Computed values

r2SCAN gives the (331) surface of GaMn2Nb in Fm-3m, #225 a surface formation energy of 1.28 J/m2.
r2SCAN gives O4SSe3Zr4 in R3, #146 a theoretical Eg of 2.45 eV.
HSE06 gives Be2CdTe4Zn in P21, #4 a Nv*K* for holes (HSE06) of 0.9, a mh* in the lightest direction (HSE06) of 0.33 m_e, a HSE06 hole effective mass along the heaviest direction of 0.97 m_e, a minimum vertical separation between the two highest valence bands near the VBM (HSE06) of 0.08 eV, an assured hole complexity factor calculated with the HSE06 hybrid functional of 0.9 and an assured valence-band density of states effective mass at the HSE06 level of 0.43 m_e.
r2SCAN predicts that BOsRe2Si2Zr3 in Amm2, #38 has a modulus of rigidity (G) of 143 GPa and a modulus of elasticity of 355 GPa.
r²SCAN+rVV10 predicts that Be3H4Te5Zn4 in C2, #5 has a bulk modulus B of 45 GPa.
HSE06 predicts that infinite-layer CaCuO2 has a theoretical Eg of 2.36 eV. When CaCuO2 (P4/mmm) is measured, the band gap is 1.5 eV.
r2SCAN predicts that the (001) surface of MgUHf22O24N16 in Pm has a surface formation energy of 1.36 J/m2.
r2SCAN predicts that the (151) surface of InPbPdPt in Cmcm, #63 has a work function φ of 4.38 eV.
r²SCAN+U, scaled to measurement predicts that Br2Ca2F4Sr in I4/mmm, #139 has a Mn²⁺ emission energy (r2SCAN+U) of 2.30 eV.
r2SCAN predicts that As4Co2FeGe2 in P21/c, #14 has an average volume per atom of 15.7 Å³/atom.
r²SCAN+rVV10 predicts that the (11-1) surface of BeSb2 in C2/c has an IP of 4.61 eV.
r2SCAN gives the (010) surface of Cu2HfNi in Pmmn, #59 (spin polarization neglected) a surface formation energy of 1.94 J/m2.
r2SCAN gives the (211) surface of ZnGa5TiN7 in P1 a surface formation energy of 1.91 J/m2.
r2SCAN gives a neutral Zn vacancy in LiCu5Mg3Zn4Al4Se16 in P1 a change in net magnetic moment per vacancy of 0.97 μB.
r²SCAN+rVV10 predicts that the (110) surface of Hg4Rh in Im-3m, #229 has a work function φ of 3.90 eV.
RPBE predicts that the (010) surface of P2S2Zr3 in Cmmm, #65 has a N adsorption energy (RPBE) of 0.52 eV.
r2SCAN predicts that Ta35WN18 in Cm has a formation energy from the elements of -1.01 eV atom⁻¹.
r²SCAN+rVV10 predicts that the (001) surface of Ba9Na2O4Sn3 in Cmmm, #65 has a surface formation energy of 0.66 J/m2.
r²SCAN+rVV10 predicts that As14Ba3 in R-3m, #166 has a theoretical Eg of 1.27 eV.
r2SCAN gives GeSn2Y in Cmcm, #63 a modulus of rigidity (G) of 43 GPa and a modulus of elasticity of 107 GPa.
r2SCAN predicts that Co2V in P42/mnm, #136 has an average volume per atom of 11.4 Å³/atom.
r²SCAN+rVV10 predicts that O2Te in Pbcn, #60 has an average volume per atom of 15.1 Å³/atom. Experimentally, O2Te (P41212) has a volume of 14.66 Å³/atom (diffraction).
r2SCAN gives Nd8O32SiV7 in I222, #23 a modulus of rigidity (G) of 42 GPa and a modulus of elasticity of 113 GPa.
r²SCAN+rVV10 gives cristobalite-like GeSe2 in I-42d a formation energy from the elements of -0.30 eV atom⁻¹. In experiments on GeSe2 (P21/c), the formation enthalpy is -102 kJ/mol (by combustion calorimetry in fluorine).
r2SCAN predicts that MgZnAl4O8 in R3m has a theoretical Eg of 4.71 eV.
r2SCAN predicts that Ra2MgO2F2 in I4/mmm has a bulk modulus B of 69 GPa.
r2SCAN predicts that the (001) surface of Mg4TiO5 in I4/mmm has a surface formation energy of 0.88 J/m2.
r2SCAN predicts that O6Pa2Pb in Immm, #71 has an ion-clamped dielectric constant (r²SCAN) of 6.17.
the study of a defect in HSE06 (with r²SCAN+rVV10's lattice and size correction) gives a hydrogen interstitial defect in SiTe2 in I213, #199 a HSE06 donor ionization energy of 1.16 eV, a HSE06 defect acceptor level above the VBM of 1.00 eV, a HSE06 trap depth of the deepest defect level, relative to the nearest band edge of 1.00 eV and a formation energy of interstitial H⁺ at the valence band maximum (HSE06, relative to H2 gas) of 0.83 eV.
r²SCAN+rVV10 predicts that AlInO6Te in P-31c, #163 has a magnetic moment of 0.00 Bohr magnetons per atom.
r2SCAN gives CuLiSe4Y2 in Pmc21, #26 an average volume per atom of 24.1 Å³/atom.
HSE06 predicts that KN3Zr2 in P-3m1, #164 has a theoretical Eg (direct) of 3.31 eV and a theoretical fundamental gap including spin–orbit effects of 2.64 eV.